DFT results

compound; symmetry; system; theory; remark; result; measured
Mo₂NbO₆Ti; R3, #146; in the unit cell of TiVMo₂O₆; r²SCAN; doubtful; magnetic moment per atom 0.30 μB/atom; -
Ag₂Al₂S₃Se; C2, #5; -; HSE06; -; cell volume per atom 22.1 A^3/atom; -
Cs₃FH₂; Immm, #71; -; HSE06; -; formation enthalpy -1.02 eV/atom; -
In₂S₃Te₂; C2/m, #12; -; r²SCAN+D3(BJ); -; formation enthalpy -0.39 eV/atom; -
CuOSSc; R3̄m, #166; -; PBEsol; without LO-TO splitting; highest-frequency Γ mode without LO–TO splitting 501 cm⁻¹; -
CoO₃Sn; R3̄, #148; -1% uniaxial strain parallel to [0001]; PBEsol; -; cell volume per atom 11.2 A^3/atom; -
Hg₂Pb₂Se₅Zn; I4̄m2, #119; in the unit cell of Cd₂Hg₂ZnSe₅; HSE06; -; theoretical band gap 1.21 eV; -
AgPdTlZn; F4̄3m, #216; -; HSE06; -; theoretical band gap 0.00 eV; -
O₅TiW; Pmc2₁, #26; -; PBEsol; -; theoretical Eg^dir 0.868 eV; -
Cd5HgS5Se; Cm; -; Stillinger-Weber (force field); -; cell volume per atom 25.4 A^3/atom; -
CZr₆; P3̄1m, #162; -; PET-OMAD-S (machine-learned potential); -; "single-crystal elastic constant C44 38.60 GPa; VRH Poisson's ratio 0.305; polycrystalline longitudinal sound velocity 4.727 km/s; polycrystalline transverse sound velocity 2.502 km/s; θD from the mean sound velocity 305.7 K"; -
AsHSr; R3m, #160; under biaxial strain of +1.5% in the (0001) plane; r²SCAN+rVV10; -; cell volume per atom 22.5 A^3/atom; -
D022 Pt₃V; I4/mmm, #139; ferromagnetic; WC; -; magnetic moment per atom 0.12 μB/atom; Pt3V (I4/mmm): saturation moment per atom = 0.025 μB (4.2 K, high-field magnetization to 150 kOe)
Cu₃Zn₄; I4/mmm, #139; -; PET-MAD-S 1.6 (machine-learned potential); without LO-TO splitting; highest-frequency Γ mode without LO–TO splitting 210 cm⁻¹; -
CuF₆Tc; R3̄, #148; -; WC; -; theoretical band gap 0.00 eV; -
BSb; P42/mnm; +1.2% shear strain between [110] and [001]; TASK; -; conduction-band effective mass 0.35 m_e; -